Computed values

Calculations on FePd2Be3 in P4/mmm, no. 123 (double counting: fixed, bands: pbesol, kelvin: 600) with PBEsol+DMFT at 600 K with a fixed double counting, paramagnetic yield a DMFT-calculated electronic gap of the paramagnet of 0.0 eV, a DMFT quasiparticle mass enhancement m*/mb of 1.88, an electronic specific heat coefficient γ per formula unit from dynamical mean-field theory of 22.5 mJ/(mol K²), a largest screened local moment along one axis from paramagnetic DMFT of 0.81 μB and a largest instantaneous local magnetic moment along one axis from DMFT of 1.74 μB.
With PBEsol+DMFT at 600 K with a fixed double counting, paramagnetic, we obtain for TiNb5C4 in C2/m, no. 12 a DMFT-calculated electronic gap of the paramagnet of 0.0 eV, a DMFT quasiparticle mass enhancement m*/mb of 1.09, an electronic specific heat coefficient γ per formula unit from dynamical mean-field theory of 12.2 mJ/(mol K²), a largest instantaneous local magnetic moment along one axis from DMFT of 1.69 μB and a largest screened local moment along one axis from paramagnetic DMFT of 0.08 μB.
Calculations on Hf2Ti6MnB18 in R-3m, no. 166 (double counting: fixed, bands: r2scan, kelvin: 600) with r2SCAN+DMFT at 600 K with a fixed double counting, paramagnetic yield a DMFT-calculated electronic gap of the paramagnet of 0.0 eV, a long-lived local magnetic moment (DMFT) of 1.94 μB and a DMFT instantaneous local magnetic moment of 2.66 μB.
With r2SCAN+DMFT at 600 K with a fixed double counting, paramagnetic, we obtain for Co5NiPt2 in P4/mmm, no. 123 (double counting: fixed, bands: r2scan, kelvin: 600) a DMFT-calculated electronic gap of the paramagnet of 0.0 eV, a largest screened local moment along one axis from paramagnetic DMFT of 0.80 μB and a largest instantaneous local magnetic moment along one axis from DMFT of 1.62 μB.
With r2SCAN+DMFT at 600 K with a fixed double counting, paramagnetic, we obtain for Ti2CrMn in Fm-3m, no. 225 (double counting: fixed, bands: r2scan, kelvin: 600) a DMFT-calculated electronic gap of the paramagnet of 0.0 eV, a largest screened local moment along one axis from paramagnetic DMFT of 1.47 μB and a largest instantaneous local magnetic moment along one axis from DMFT of 2.37 μB.
Calculations on Na4PbTi3(CN2)8 in R-3m (double counting: fixed, bands: r2scan, kelvin: 600) with r2SCAN+DMFT at 600 K with a fixed double counting, paramagnetic yield a DMFT-calculated electronic gap of the paramagnet of 0.0 eV, a largest screened local moment along one axis from paramagnetic DMFT of 0.49 μB and a largest instantaneous local magnetic moment along one axis from DMFT of 1.38 μB.
Calculations on MAB phase Mn2AlB2 in Cmmm (double counting: fixed, kelvin: 600) with PBEsol+DMFT at 600 K with a fixed double counting, paramagnetic yield a DMFT-calculated electronic gap of the paramagnet of 0.0 eV, a DMFT quasiparticle mass enhancement m*/mb of 2.10, an electronic specific heat coefficient γ per formula unit from dynamical mean-field theory of 34.5 mJ/(mol K²), a long-lived local magnetic moment (DMFT) of 0.80 μB and a DMFT instantaneous local magnetic moment of 2.05 μB. When Mn2AlB2 (Cmmm) is measured, the band gap is 0 eV (metallic, no gap).
With r2SCAN+DMFT at 600 K with a fixed double counting, paramagnetic, we obtain for Ti4CN in P21/c, no. 14 a DMFT-calculated electronic gap of the paramagnet of 0.0 eV, a DMFT quasiparticle mass enhancement m*/mb of 1.15, an electronic specific heat coefficient γ per formula unit from dynamical mean-field theory of 8.7 mJ/(mol K²), a largest instantaneous local magnetic moment along one axis from DMFT of 1.56 μB and a largest screened local moment along one axis from paramagnetic DMFT of 0.08 μB.
Calculations on CoPd5Te4 in C2, no. 5 (double counting: fixed, bands: pbesol, kelvin: 600) with PBEsol+DMFT at 600 K with a fixed double counting, paramagnetic yield a DMFT-calculated electronic gap of the paramagnet of 0.0 eV, a DMFT quasiparticle mass enhancement m*/mb of 1.40, an electronic specific heat coefficient γ per formula unit from dynamical mean-field theory of 18.6 mJ/(mol K²), a largest screened local moment along one axis from paramagnetic DMFT of 0.60 μB and a largest instantaneous local magnetic moment along one axis from DMFT of 1.53 μB.
With r2SCAN+DMFT at 600 K with a fixed double counting, paramagnetic, we obtain for FeSi2 in P4/mmm, no. 123 (double counting: fixed, bands: r2scan, kelvin: 600) a DMFT-calculated electronic gap of the paramagnet of 0.0 eV, a DMFT quasiparticle mass enhancement m*/mb of 1.30, an electronic specific heat coefficient γ per formula unit from dynamical mean-field theory of 2.3 mJ/(mol K²), a long-lived local magnetic moment (DMFT) of 0.10 μB and a largest instantaneous local magnetic moment along one axis from DMFT of 1.54 μB. Measurements on FeSi2 (Cmce) find a band gap of 0.88 eV (thermal gap extrapolated to 0 K, intrinsic resistivity).
With r2SCAN+DMFT at 600 K with a fixed double counting, paramagnetic, we obtain for SrCaFe3RuSi4 in P4/nmm, no. 129 (double counting: fixed, bands: r2scan, kelvin: 600) a DMFT-calculated electronic gap of the paramagnet of 0.0 eV, a largest screened local moment along one axis from paramagnetic DMFT of 0.86 μB and a largest instantaneous local magnetic moment along one axis from DMFT of 1.91 μB.
Calculations on FePd2Ag in P4/mmm, no. 123 (double counting: fixed, bands: r2scan, kelvin: 600) with r2SCAN+DMFT at 600 K with a fixed double counting, paramagnetic yield a DMFT-calculated electronic gap of the paramagnet of 0.0 eV, a largest screened local moment along one axis from paramagnetic DMFT of 2.99 μB and a largest instantaneous local magnetic moment along one axis from DMFT of 3.08 μB.